{"formula": "Fr2SiSe4", "sg": "C2/m", "xc": "r²SCAN+rVV10", "mean atomic volume [Å^3/atom]": 36.3}
{"formula": "PoCl3F", "sg": "C2/m", "xc": "r²SCAN+rVV10", "mean atomic volume [Å^3/atom]": 26.9}
{"formula": "PbGa2UI8", "sg": "P2/m", "xc": "r²SCAN+U", "mean atomic volume [Å^3/atom]": 44.2}
{"formula": "HfZrCu", "sg": "P4/mmm", "xc": "DFT (r2SCAN)", "mean atomic volume [Å^3/atom]": 18.9}
{"formula": "DyGa3", "sg": "R-3m", "xc": "DFT (r2SCAN)", "mean atomic volume [Å^3/atom]": 18.9, "measured": "DyGa3 (Pm-3m): volume 19.48 Å³/atom (diffraction)"}
{"formula": "PdAu14Sn", "sg": "Amm2", "xc": "DFT (r2SCAN)", "mean atomic volume [Å^3/atom]": 17.6}
{"formula": "IrWSe4", "sg": "Cm", "xc": "r²SCAN+rVV10", "mean atomic volume [Å^3/atom]": 21.6}
{"formula": "Rb4Y3SbS8", "sg": "R-3m", "xc": "r²SCAN+rVV10", "mean atomic volume [Å^3/atom]": 27.0}
{"formula": "RuB", "sg": "Immm", "xc": "DFT (r2SCAN)", "mean atomic volume [Å^3/atom]": 10.2}
{"formula": "Sc2Pd3Si4", "sg": "Cmce", "xc": "DFT (r2SCAN)", "mean atomic volume [Å^3/atom]": 15.5}
{"formula": "KMnBrCl2", "sg": "P4/mmm", "xc": "r²SCAN+U+rVV10", "mean atomic volume [Å^3/atom]": 26.7}
{"formula": "La2RhAu3Zn4", "sg": "P-4m2", "xc": "DFT (r2SCAN)", "mean atomic volume [Å^3/atom]": 20.0}